First-principles data

As measured, Ni2SiO4 (Fd-3m) has a shear modulus of 106 GPa (spinel, single crystal, 298 K), a C11 of 366 GPa (single crystal, 293 K, Brillouin spectroscopy) and a C12 of 155 GPa (spinel, single crystal, 298 K). As measured, Ni2SiO4 (olivine, Pnma) has a Poisson's ratio of 0.29 (single crystal, 298 K, Hill average of single-crystal constants, Brillouin scattering). Calculations on nickel orthosilicate spinel with LAK yield an isotropic modulus of rigidity of 103 GPa, an aggregate Young's modulus of 265 GPa, an isotropic Poisson's ratio of 0.293, a C11 of 343 GPa, a C12 of 148 GPa and a C13 of 148 GPa.

In experiments on Cr2O3 (R-3c), the shear modulus is 123.2 GPa (α-Al2O3 type (trigonal), single crystal, 293 K, Hill average, ultrasonic pulse), the Young's modulus is 276 GPa (probably elevated), the Poisson's ratio is 0.266 (isotropic average of measured elastic constants), the C11 is 374 GPa (single crystal), the C12 is 148 GPa (eskolaite, 298 K) and the C13 is 175 GPa (eskolaite, 298 K). Calculations on chromia (R-3c) with BEEF-vdW yield an isotropic modulus of rigidity of 102 GPa, an aggregate Young's modulus of 260 GPa, an isotropic Poisson's ratio of 0.280, a C11 of 309 GPa, a C12 of 123 GPa and a C13 of 152 GPa.

Experimentally, TiBi12O20 (I23) has a C11 of 112 GPa (295 K, piezoelectric resonance) and a C12 of 26 GPa (295 K, piezoelectric resonance). With LAK, we obtain for TiBi12O20 (I23) an isotropic modulus of rigidity of 29.3 GPa, an aggregate Young's modulus of 74.9 GPa, an isotropic Poisson's ratio of 0.280, a C11 of 116 GPa, a C12 of 26.8 GPa and a C13 of 26.8 GPa.

Calculations on bismuth zinc oxyborate (Pba2) with PBE yield an isotropic modulus of rigidity of 44.4 GPa, an aggregate Young's modulus of 114 GPa, an isotropic Poisson's ratio of 0.284, a C11 of 153 GPa, a C12 of 53.0 GPa and a C13 of 58.2 GPa.